DFT results

Q: What does rVV10 give for MoPtS$_{3}$Se in Pm?
A: The ΔH$_{f}$ is -0.43 eV atom⁻¹.

Task: estimate the LDA result for ordered Ge$_{0.5}$Si$_{0.5}$O$_{2}$ in C222$_{1}$ (remark: doubtful: it includes the strain energy of another functional's geometry).
Answer: ΔH$_{f}$ -2.47 eV atom⁻¹

Q: What does GGA-PBE give for Ag$_{3}$AsCa$_{3}$Sb$_{2}$ in P$\bar{6}$2m (remark: doubtful: it includes the strain energy of another functional's geometry)?
A: The ΔH$_{f}$ is -0.71 eV atom⁻¹.

Task: estimate the PBE+D3(BJ) result for a two-dimensional crystal of Se$_{2}$SnTe$_{2}$Zr in Pm (1 ML).
Answer: ΔH$_{f}$ -0.53 eV atom⁻¹

Task: estimate the MACE-MPA-0 (machine-learned potential) result for BiO$_{2}$SSc in Cmcm.
Answer: ΔH$_{f}$ -2.01 eV atom⁻¹

Q: What does PET-MAD-S 1.6 (machine-learned potential) give for In2PSb in P3m1?
A: The ΔH$_{f}$ is -0.23 eV atom⁻¹.

Q: What does PET-MAD-S 1.6 (machine-learned potential) give for MoSi3C4 in P3m1?
A: The ΔH$_{f}$ is -0.05 eV atom⁻¹.

Task: estimate the GGA-PBEsol result for CGa$_{2}$O in R3m.
Answer: ΔH$_{f}$ -0.47 eV atom⁻¹

Q: What does GGA-PBEsol give for Li2SiO3 in Cmc21?
A: The ΔH$_{f}$ is -2.61 eV atom⁻¹.
In experiments on it, the formation enthalpy is -1649.5 kJ/mol (single crystal, 298.15 K).

Q: What does GGA-PBEsol give for ordered Sn$_{0.75}$Si$_{0.125}$Ge$_{0.125}$O$_{2}$ in Immm?
A: The ΔH$_{f}$ is -1.82 eV atom⁻¹.

Q: What does GGA-PBE give for 2H-CSi in P6$_{3}$mc (remark: doubtful: it includes the strain energy of another functional's geometry)?
A: The ΔH$_{f}$ is -0.27 eV atom⁻¹.
Experimentally, CSi (F-43m) has a formation enthalpy of -73.1 kJ/mol (give or take 0.033, at 298 K).

Q: What does LDA give for Hf$_{2}$N$_{8}$Sn$_{3}$Zr in C2/m (remark: doubtful: it includes the strain energy of another functional's geometry)?
A: The ΔH$_{f}$ is -0.98 eV atom⁻¹.